Pb2ZrTiO6 (space group I4mm), at 5 GPa by DFT (PBE) => density 8.085 g/cc, average nearest-neighbour interatomic distance 2.062 angstrom, shortest distance between lead and a neighbouring atom 2.575 angstrom
In3AlN4 (space group C2/m) by DFT (r2SCAN) => density 7.626 g/cc, average nearest-neighbour interatomic distance 2.156 angstrom, unit cell dimension a 10.04 angstrom, b 4.565 angstrom, lattice parameter c 9.058 angstrom, β (conventional cell) 116.2 deg
cubic Cs2InAgCl6 by DFT (PBEsol) => density 4.162 g/cc, average nearest-neighbour interatomic distance 2.773 angstrom, unit cell dimension a 10.38 angstrom, avg. NN distance at the In site (6 neighbors) 2.532 angstrom; vs experiment: a = 10.481 Å (cubic double perovskite (elpasolite), powder XRD)
Ga4Al3As7 (space group R3m, No. 160) by DFT (PBEsol) => density 4.598 g/cc, average nearest-neighbour interatomic distance 2.454 angstrom, unit cell dimension a 4.012 angstrom, lattice parameter c 68.73 angstrom, avg. NN distance at the As site (4 neighbors) 2.456 angstrom
ordered Ta1.5Nb0.5Se5 (space group Cm, No. 8) by DFT (PBEsol) => density 6.151 g/cc, average nearest-neighbour interatomic distance 2.457 angstrom, unit cell dimension a 10.18 angstrom, b 9.907 angstrom, lattice parameter c 8.045 angstrom, β (conventional cell) 108.4 deg
InAgBrI (space group P3m1, No. 156) by PBE+D3(BJ) => density 4.417 g/cc, average nearest-neighbour interatomic distance 2.913 angstrom, unit cell dimension a 4.621 angstrom, lattice parameter c 26.19 angstrom, avg. NN distance at the In site (7 neighbors) 3.823 angstrom
AgCd2AlS4 (space group Pmn21) by DFT (PBEsol) => density 4.460 g/cc, average nearest-neighbour interatomic distance 2.355 angstrom, unit cell dimension a 8.047 angstrom, b 6.867 angstrom, lattice parameter c 6.575 angstrom, avg. NN distance at the Al site (4 neighbors) 2.262 angstrom
TiSn2HfO8 (space group P-1, No. 2) by DFT (PBEsol) => density 6.942 g/cc, average nearest-neighbour interatomic distance 2.003 angstrom, unit cell dimension a 4.742 angstrom, b 5.675 angstrom, lattice parameter c 5.691 angstrom, avg. NN distance at the Hf site (6 neighbors) 2.070 angstrom
Sr2NI (strontium nitride iodide) (space group R-3m, No. 166) by DFT (PBE) => density 4.767 g/cc, average nearest-neighbour interatomic distance 2.879 angstrom, unit cell dimension a 4.031 angstrom, lattice parameter c 23.48 angstrom, avg. NN distance at the I site (6 neighbors) 3.480 angstrom; vs experiment: a = 4.01 Å (powder diffraction)
B2 TiZn, -1.6% equibiaxial strain in (001) by DFT (PBEsol) => density 6.370 g/cc, average nearest-neighbour interatomic distance 2.677 angstrom, minimum first-shell distance around Zn 2.677 angstrom, longest center-to-vertex distance in the Zn coordination polyhedron 2.677 angstrom
MnCoPd2 (space group Pmmm, No. 47) by DFT (PBE) => density 9.724 g/cc, average nearest-neighbour interatomic distance 2.673 angstrom, unit cell dimension a 2.756 angstrom, b 3.688 angstrom, lattice parameter c 5.490 angstrom, avg. NN distance at the Pd site (12 neighbors) 2.704 angstrom
ordered Cd0.25Mg0.75O (space group P-4m2, No. 115) by DFT (r2SCAN) => density 4.024 g/cc, unit cell dimension a 3.301 angstrom, avg. NN distance at the Mg site (4 neighbors) 1.979 angstrom
GdGaGe (space group P-6m2, No. 187) by DFT (PBE) => density 7.762 g/cc, average nearest-neighbour interatomic distance 2.708 angstrom, unit cell dimension a 4.270 angstrom, lattice parameter c 4.060 angstrom, avg. NN distance at the Gd site (12 neighbors) 3.193 angstrom
RhP4 (space group Immm, No. 71) by PBE+D3(BJ) => density 5.142 g/cc, average nearest-neighbour interatomic distance 2.338 angstrom, unit cell dimension a 3.117 angstrom, b 4.828 angstrom, lattice parameter c 9.733 angstrom, avg. NN distance at the Rh site (8 neighbors) 2.510 angstrom
GePb5C2 (space group R3m, No. 160) by DFT (PBEsol) => density 9.485 g/cc, average nearest-neighbour interatomic distance 2.481 angstrom, unit cell dimension a 3.674 angstrom, lattice parameter c 50.90 angstrom, avg. 1NN shell distance (Pb site) 2.899 angstrom
matlockite-type lanthanum oxyiodide by DFT (PBE) => density 5.312 g/cc, average nearest-neighbour interatomic distance 2.769 angstrom, unit cell dimension a 4.162 angstrom, avg. NN distance at the I site (18 neighbors) 4.182 angstrom; vs experiment: a = 4.144, c = 9.126 Å
BiNbSe4 (space group P-6m2, No. 187) by PBE+D3(BJ) => density 7.106 g/cc, average nearest-neighbour interatomic distance 2.754 angstrom, unit cell dimension a 3.568 angstrom, lattice parameter c 13.09 angstrom, avg. NN distance at the Bi site (6 neighbors) 2.880 angstrom
face-centered cubic copper by DFT (PBE) (remark: doubtful) => density 8.791 g/cc; vs experiment: density 8900 kg/m³ (300 K)
rock-salt SiC (space group Fm-3m) by DFT (r2SCAN) => density 4.074 g/cc, average nearest-neighbour interatomic distance 2.014 angstrom, unit cell dimension a 4.028 angstrom, shortest distance between silicon and a neighbouring atom 2.014 angstrom; vs experiment: SiC (4-layer polytype, P63mc): density 3.2 g/cm³ (ceramic, sintered, mixed 4H/6H, powder with 1.69 wt% O)
antifluorite K2Se (space group Fm-3m) by DFT (LDA) => density 2.508 g/cc, average nearest-neighbour interatomic distance 3.233 angstrom, unit cell dimension a 7.467 angstrom, avg. NN distance at the Se site (8 neighbors) 3.233 angstrom; vs experiment: density 2.29 g/cm³ (cubic, 298 K), a = 7.676 Å (antifluorite)
W2Zr2SeTe7 (space group Pm, No. 6) by rev-vdW-DF2 => density 7.821 g/cc, average nearest-neighbour interatomic distance 2.737 angstrom, unit cell dimension a 6.383 angstrom, b 3.654 angstrom, lattice parameter c 13.86 angstrom, β (conventional cell) 91.04 deg
SnSi2 (space group P3m1, No. 156) by DFT (PBE) => density 3.866 g/cc, average nearest-neighbour interatomic distance 2.476 angstrom, unit cell dimension a 4.099 angstrom, lattice parameter c 20.65 angstrom, avg. NN distance at the Sn site (4 neighbors) 2.670 angstrom
AgCuNiIn (space group F-43m, No. 216) by DFT (PBE) => density 9.265 g/cc, average nearest-neighbour interatomic distance 2.718 angstrom, unit cell dimension a 6.277 angstrom, avg. NN distance at the In site (8 neighbors) 2.718 angstrom
Na2H2OS (space group Pm, No. 6) by DFT (PBE) => density 1.745 g/cc, average nearest-neighbour interatomic distance 1.552 angstrom, unit cell dimension a 3.849 angstrom, b 4.092 angstrom, lattice parameter c 5.875 angstrom, β (conventional cell) 98.96 deg
RuPtGeSi (space group Pmn21) by DFT (r2SCAN) => density 11.12 g/cc, average nearest-neighbour interatomic distance 2.447 angstrom, unit cell dimension a 3.251 angstrom, b 5.662 angstrom, lattice parameter c 6.440 angstrom, avg. NN distance at the Ru site (10 neighbors) 2.699 angstrom
ordered Na0.5Li0.5O (space group P6_3/mmc, No. 194) by DFT (r2SCAN) => density 2.497 g/cc, average nearest-neighbour interatomic distance 1.913 angstrom, unit cell dimension a 3.557 angstrom, lattice parameter c 7.516 angstrom, avg. 1NN shell distance (O site) 1.564 angstrom
cubic perovskite SrNbO3, -1.5% equibiaxial strain in (110) by DFT (PBEsol) => density 5.943 g/cc, average nearest-neighbour interatomic distance 2.155 angstrom, minimum first-shell distance around O 1.979 angstrom, longest center-to-vertex distance in the O coordination polyhedron 2.009 angstrom, ε⊥ (normal to the (110) plane) 1.387 %
ZnNSe3 (space group C2/m, No. 12) by PBE+D3(BJ) => density 5.420 g/cc, average nearest-neighbour interatomic distance 2.024 angstrom, unit cell dimension a 5.910 angstrom, b 10.19 angstrom, lattice parameter c 6.794 angstrom, β (conventional cell) 108.7 deg
InGaSe3 (space group R3c, No. 161) by DFT (PBE) => density 5.709 g/cc, average nearest-neighbour interatomic distance 2.576 angstrom, unit cell dimension a 6.806 angstrom, lattice parameter c 18.34 angstrom, avg. NN distance at the Se site (4 neighbors) 2.734 angstrom
zinc-blende ZnSe (space group F-43m), -1.5% biaxial strain in the (001) plane by DFT (PBE) => density 5.147 g/cc, average nearest-neighbour interatomic distance 2.474 angstrom, minimum first-shell distance around Se 2.474 angstrom, longest center-to-vertex distance in the Se coordination polyhedron 2.474 angstrom, ε⊥ (normal to the (001) plane) 1.689 %; vs experiment: unstrained ZnSe (F-43m): density 5.27 g/cm³ (Irtran 4)
CrBi2SnO6 (space group R3) by DFT (PBEsol) => density 8.693 g/cc, average nearest-neighbour interatomic distance 2.101 angstrom, unit cell dimension a 5.728 angstrom, lattice parameter c 13.81 angstrom, avg. NN distance at the Cr site (6 neighbors) 2.019 angstrom
1T-titanium ditelluride (space group P-3m1, No. 164) by PBE+D3(BJ) => density 6.659 g/cc, average nearest-neighbour interatomic distance 2.748 angstrom, unit cell dimension a 3.698 angstrom, lattice parameter c 6.382 angstrom, avg. NN distance at the Te site (3 neighbors) 2.748 angstrom; vs experiment: density 6.34 g/cm³ (hexagonal), a = 3.77, c = 6.49 Å (hexagonal)